Computed values

compound	space group	observed	theory	remark	result
LuSi	No. 63	-	r2SCAN+rVV10	-	average volume per atom 20 Å^3/atom
h-MnHoO3	-	-	revPBE+D3	-	C33 323 GPa; C44 92.3 GPa; C66 53.1 GPa
cubic ZrN	-	a = 4.577 Å (fcc)	vdW-DF2	-	cell parameter a 4.684 Å
Ca4LaO10B3	No. 8	-	DFT (LDA)	-	C33 170 GPa; C44 32.1 GPa; C66 49.1 GPa
LaVI5O16	P21/c	volume = 15.52 Å³/atom (293 K, diffraction)	hybrid DFT (HSE06)	-	average volume per atom 16 Å^3/atom
Fe2P-type Ni2P	-	formation enthalpy = -184.9 kJ/mol (hexagonal, 298 K)	r2SCAN+rVV10	-	ΔHf -0.5 eV atom⁻¹
Heusler Mn2VGa	Fm-3m	ordered moment = 1.28 μB (for Mn, with roughly 8% anti-site disorder, at 6 K, by neutron diffraction), ordered moment = 0.7 μB (for V, with roughly 8% anti-site disorder, at 6 K, by neutron diffraction)	revTPSS	-	local spin moment on Mn 1.40 μB; local spin moment on V 0.78 μB
Ca4GdO10B3	No. 8	-	vdW-DF3-opt2	-	isotropic shear modulus 42.0 GPa; polycrystalline Young's modulus E 111 GPa; effective isotropic Poisson ratio 0.323; C11 169 GPa; C12 67.6 GPa; C13 83.8 GPa
tiemannite (HgSe)	-	shear modulus = 14.8 GPa (isotropic average of measured elastic constants), Poisson's ratio = 0.361 (isotropic average of measured elastic constants), C11 = 59.5 GPa (300 K, 10 MHz ultrasonic pulse-echo), C12 = 46.4 GPa (ultrasonic)	optB88-vdW	-	isotropic shear modulus 11.4 GPa; polycrystalline Young's modulus E 31.4 GPa; effective isotropic Poisson ratio 0.383; C11 52.2 GPa; C12 40.9 GPa; C13 40.9 GPa
2H-GaS	-	electronic permittivity = 5.3 (hexagonal, along c)	DFT-PBEsol	-	electronic dielectric constant 6.20
hemimorphite (Zn4Si2O7(OH)2·H2O)	-	formation enthalpy = -3865 kJ/mol for Zn4Si2H4O10 (298.15 K, melt solution calorimetry)	revPBE+D3	-	ΔHf -1.6 eV atom⁻¹
hcp Tm	No. 194	shear modulus = 29.1 GPa (hcp), Young's modulus = 75.4 GPa (hexagonal, 298 K), Poisson's ratio = 0.217 (hcp), C11 = 92.5 GPa (ultrasonic velocities at room temperature), C12 = 33.5 GPa (ultrasonic velocities at room temperature)	revTPSS	-	isotropic shear modulus 33.3 GPa; polycrystalline Young's modulus E 81.1 GPa; effective isotropic Poisson ratio 0.219; C11 93.3 GPa; C12 28.0 GPa; C13 23.1 GPa
NdPO4	P21/c	b = 6.95 Å (diffraction, on the paper's own axes)	DFT (r2SCAN)	-	cell parameter a 6.405 Å; unit cell dimension b 6.981 Å; c-axis lattice parameter 8.149 Å; lattice parameter β 126.15 °
B2 AlCo	No. 221	a = 2.864 Å (β, CsCl type)	r2SCAN0	-	cell parameter a 2.909 Å
PbAg7P3S12	No. 14	-	r2SCANh	-	theoretical smallest direct gap 2.74 eV
C14 Mn2Hf	No. 194	-	HSE06+D3	in its own antiferromagnetic order	magnetic moment per atom 0.0 μB per atom